HfSSe in P2/m, +2.25% biaxial strain in (100), no Poisson relaxation by PBE+D3(BJ) → calculated band gap 0.54 eV
BInSb₂ in P4̄m2 by PET-MAD-S 1.6 (machine-learned potential) → shear modulus (Hill average) 30.45 GPa, Young's modulus (Hill average) 78.43 GPa, elastic constant C11 94.32 GPa, elastic constant C12 37.60 GPa, elastic constant C13 46.57 GPa, elastic constant C33 107.8 GPa
CuSScTe in Pmm2, uniaxial strain ∥ [001]: -3% by GGA-PBEsol → energy relative to the unstrained cell 3.391 meV/atom, uniaxial stress, positive in tension -1.712 GPa
PtS₂Se₄Sn₂, 2D sheet, +3.2% in-plane biaxial strain by HSE06@PBE → calculated band gap 1.89 eV
AlCdCuSc in F4̄3m, in the unit cell of ScAuCdAl by GGA-PBEsol → mean distance to the nearest neighbour 2.874 Å, mean distance from the Cu site to its 8 nearest neighbours 2.874 Å
tausonite (O₃SrTi), uniaxial strain ∥ [111]: +1.2% by GGA-PBEsol → calculated smallest direct gap 2.134 eV; vs measured: unstrained O3SrTi (Pm-3m): smallest direct gap 3.85 eV (spectroscopic ellipsometry at room temperature)
Ge₂O₁₀Zr₃ in R3̄m, P = 2 GPa by GGA-PBEsol → hole mass (harmonic mean over directions) 1.031 m_e
Te in C2/m by LDA → density of states within about 0.4 eV of the Fermi level 0.524 states/eV per atom, shear modulus (Hill average) 10.15 GPa, Young's modulus (Hill average) 28.76 GPa, Poisson's ratio (Hill average) 0.417, longitudinal speed of sound in a polycrystal 3.243 km/s, transverse speed of sound in a polycrystal 1.226 km/s; vs measured: Te (P3121): Young's modulus 41 GPa; Te (P3221): transverse speed of sound 1.41 km/s (polycrystal, 98% dense, ultrasonic pulse-echo); Te (hexagonal, P3121): Poisson's ratio 0.33, longitudinal speed of sound 2610 m/s, or 2.61 km/s (293 K); Te (trigonal, P3121): shear modulus 16 GPa
rock-salt NbC in Fm-3m by GGA-PBE → volume 11.3 Å³/atom; vs measured: volume 11.16 Å³/atom (diffraction)
Ag3In in Pm-3m, on the lattice of Cd3In by GGA-PBEsol → density of states within about 0.2 eV of the Fermi level 0.362 states/eV per atom
HgSiTe₄Zn in I4̄ by PET-OMAD-S (machine-learned potential) → lowest optical phonon at the zone centre (negative if imaginary) 37.78 cm⁻¹
Ba₄O₁₀Ti₃ in Cmce, uniaxial strain ∥ [010]: +1.2% by GGA-PBEsol → calculated smallest direct gap 2.008 eV
Cd₃SeTe₂ in P3m1, uniaxial strain ∥ [0001]: -1% by r²SCAN → mean transverse strain 0.293 %
As₂Ga₂ScTa in F222 by GGA-PBEsol → formation energy -0.48 eV/atom
ScAl2GaO6 in R3 by r²SCAN → formation energy -3.14 eV/atom
Co₂Fe₂MnNi₇ in Pmmm, ε_biax = -2% in the (001) plane by MEAM (force field) → energy relative to the unstrained cell 7.946 meV/atom, mean in-plane stress, positive in tension -5.833 GPa
CdLa₂P₂Te in P6̄m2 by PET-OMat-S (machine-learned potential) → formation energy -1.03 eV/atom
C, 2D sheet, +0.8% in-plane biaxial strain by GGA-PBE → lowest optical phonon at the zone centre (negative if imaginary) 870.6 cm⁻¹
rutile-type ZrO2 in P42/mnm by GGA-PBEsol → lattice constant a 4.854 Å, lattice constant c 3.243 Å, density 5.356 g/cm³, mean distance to the nearest neighbour 2.098 Å; vs measured: ZrO2 (α, P21/c): density 5.68 g/cm³
ordered Mg₀.₇₅Cd₀.₂₅F₂ in Cmmm, +4.5% strain along [100], no Poisson relaxation by PBE+D4 → calculated band gap 4.84 eV
ordered Sc₀.₆₂₅Al₀.₃₇₅N in P6̄m2 by r2SCAN+rVV10 → mean electron effective mass 0.61 m_e
Ta2CrCo5B2 in P4/mbm by GGA-PBE → volume 11.0 Å³/atom
InSc2N3 in I4/mmm, on the lattice of YSc2N3 by PBE0 → calculated band gap 2.42 eV
karrooite (MgTi2O5) in Cmcm, -2% biaxial strain in the (001) plane by GFN1-xTB (tight binding) → calculated smallest direct gap 1.883 eV; vs measured: unstrained MgTi2O5 (pseudobrookite, Cmcm): band gap 3.4 eV
As₂In₃P in Pmm2 by GFN1-xTB (tight binding) → bulk modulus 58 GPa
ordered Cs₃Cd₀.₅Zn₀.₅Br₅ in I4̄2m by PBE+D3 → mean electron effective mass 0.46 m_e
BInP₂ in P3m1 by PBE+D3(BJ) → formation energy 0.25 eV/atom
monoclinic NaOH in P21/m, +1% biaxial strain in the (001) plane by GGA-PBEsol → calculated band gap 2.96 eV
ordered ZnSe₀.₄Te₀.₆ in I4̄m2 by PET-OMat-S+D3(BJ) (machine-learned potential) → volume 25.9 Å³/atom
rhombohedral B₁₃N₂, P = 8 GPa by r²SCAN → density of states within about 0.4 eV of the Fermi level 0.175 states/eV per atom
AgScPt3O8 in R3m by MACE-MPA-0+D3(BJ) (machine-learned potential) → bulk modulus 145 GPa
ordered PbS₀.₅Se₀.₅ in R3̄m by GGA-PBEsol → formation energy -0.54 eV/atom